First-principles data

[PBEsol] CoCu₃Al₅ (P2/m, No. 10), at p = 2 GPa (remark: doubtful): maximum spin magnetic moment on a single atom = 0.472 Bohr magnetons
[PW91] hexagonal magnesium diboride, at p = 3 GPa: calculated energy band gap = 0.00 eV; vs measured: MgB2 (P6/mmm) at ambient pressure: band gap 0 eV (a metal, no gap)
[PBEsol] aluminum arsenide (AlAs) (P6₃mc, No. 186), lattice parameters set to AlP values (remark: without LO-TO splitting): highest optical phonon frequency at Γ = 409 cm⁻¹; vs measured: unstrained AlAs (zinc blende, F-43m): highest zone-centre phonon 363 cm⁻¹ (Raman)
[HSE06@PBE] GaIn3O6 (Cm): calculated energy band gap = 2.30 eV
[PBEsol] Li₂SrTa₂Se₇ (I4/mmm, No. 139) (remark: doubtful: it includes the strain energy of another functional's geometry): heat of formation = -0.87 eV/atom
[SevenNet-0 (machine-learned potential)] LiMgAlF₆ (P3̄1c, No. 163) (remark: without LO-TO splitting): highest optical phonon frequency at Γ = 630 cm⁻¹
[MACE-MPA-0 (machine-learned potential)] HfZr₂NbO₈ (I4̄, No. 82): V/N = 11.5 Å^3/atom
[PBEsol] ordered Sc₀.₅Al₀.₅N (Cm, No. 8), lattice parameters set to InAlN₂ values: average nearest-neighbor distance ⟨dNN⟩ = 1.975 Å, ⟨dNN⟩ (Sc site, 4-fold coordination) = 2.093 Å